Computed values

optB88-vdW run on RhTa3 intermetallic (space group Pm-3m) finished: density of states within about 0.2 eV of the Fermi level = 1.182 states/eV per atom, mean Fermi velocity = 3.700 10⁵ m/s
r2SCAN run on TiWCuAl intermetallic (space group F-43m) finished: formation energy = 0.08 eV/atom
AM05 run on PtS (space group P42/mmc), -2% biaxial strain in the (001) plane finished: volume = 17.9 Å³/atom; vs lab value: unstrained PtS (P42/mmc): volume 18.36 Å³/atom (diffraction)
HSE06@PBE run on potassium yttrium sulfide KYS2 (space group R-3m) finished: calculated band gap = 3.36 eV; vs lab value: KYS2 (R-3m): band gap 4.01 eV (doped, band edge in photoluminescence excitation)
PBEsol run on B1 BaTe, +1% (110) biaxial strain finished: density = 5.180 g/cm³, mean distance to the nearest neighbour = 3.479 Å, shortest distance from Te to its first shell of neighbours = 3.479 Å, longest distance from Te to its first shell of neighbours = 3.509 Å, strain normal to the (110) plane = -0.752 %; vs lab value: unstrained BaTe (Fm-3m): density 5.13 g/cm³ (298 K)
PBEsol run on hcp Re, at 10 GPa finished: phonon-limited resistivity at 300 K = 10.8 μΩ cm; vs lab value: Re (hcp, P63/mmc) at ambient pressure: resistivity 19 μΩ cm (293 K)
PBEsol run on monoclinic ZrO2 (space group P21/c) (remark: without LO-TO splitting) finished: highest zone-center phonon frequency = 738 cm-1; vs lab value: highest zone-centre phonon 757 cm⁻¹ (monoclinic, highest Raman-active mode, Raman spectroscopy)
PBE run on B32 LiGa, -3% (001) biaxial strain, out-of-plane dimension fixed (remark: doubtful) finished: density of states within about 0.2 eV of the Fermi level = 0.135 states/eV per atom
PBEsol run on strontium zinc nitride Sr2ZnN2 (space group I4/mmm), +2.25% (001) biaxial strain, out-of-plane dimension fixed finished: energy relative to the unstrained cell = 8.554 meV/atom, mean in-plane stress, positive in tension = 3.165 GPa
PBEsol run on scandium copper sulfide ScCuS2 (space group P3m1) finished: formation energy = -1.36 eV/atom
rev-vdW-DF2 run on iron arsenide FeAs2 (space group Pnnm), at 10 GPa finished: volume = 14.5 Å³/atom; vs lab value: FeAs2 (Pnnm) at ambient pressure: volume 15.23 Å³/atom (diffraction)
PBEsol run on calcium beryllium phosphide CaBe2P2 (space group P-3m1) (remark: doubtful) finished: mean electron effective mass = 0.42 m_e